Compound  Space group  System  Theory  Result  experimental value
La$_{2}$Pd$_{2}$O$_{5}$  P4$_{2}$/m  sheared by +1.5% between the [001] and [110] axes  HSE06 hybrid DFT  calculated minimum direct band gap 2.965 eV  -
Ga3AlP4  P-4m2  -0.75% biaxial strain in the (001) plane  HSE06 hybrid DFT  calculated minimum direct band gap 2.338 eV  -
Sr$_{2}$PtH$_{4}$  I4/mmm  -  B3PW91  calculated minimum direct band gap 2.331 eV  -
wurtzite gallium nitride  P6$_{3}$mc  (10$\bar{1}$0) biaxial strain, ε = -1%  DD-r2SCANH  calculated minimum direct band gap 3.636 eV  unstrained GaN (2H, P63mc): band gap = 3.39 eV (direct)
TiSi2C3  P63mc  +3% uniaxial strain along [0001]  ωB97X  calculated minimum direct band gap 6.683 eV  -
Cd$_{2}$HgSe$_{3}$  Cc  (001) biaxial strain, ε = -1.5%  HSE06 hybrid DFT  calculated minimum direct band gap 0.929 eV; E$_{strained}$ − E$_{unstrained}$ 3.904 meV atom⁻¹; ⟨σ$_{∥}$⟩ (tension positive) -1.346 GPa  -
AuCu2VSe4  P-42m  -  r2SCAN+SOC  calculated minimum direct band gap 1.085 eV  -
monoclinic lanthanum niobate  -  -  r2SCANh  calculated minimum direct band gap 5.241 eV  optical gap = 4.35 eV (from a fit that allows for excitons, at an unstated temperature, by diffuse reflectance, on a powder)
magnesium metastannate  C2/m  -  GGA-PBEsol  calculated minimum direct band gap 2.245 eV  -
In$_{2}$SSe$_{2}$  C2/m  -  HSE06 hybrid DFT  calculated minimum direct band gap 1.336 eV  -
SbRhF$_{6}$  R$\bar{3}$  -  r2SCAN0+SOC  calculated minimum direct band gap 4.723 eV  -
HgSe  Pnma  -2.25% biaxial strain in the (100) plane, other dimensions held  HSE06+D3(BJ)  calculated minimum direct band gap 0.768 eV; E$_{strained}$ − E$_{unstrained}$ 7.512 meV atom⁻¹; ⟨σ$_{∥}$⟩ (tension positive) -2.137 GPa  unstrained HgSe (F-43m): band gap = 0.0 eV (zero-gap material)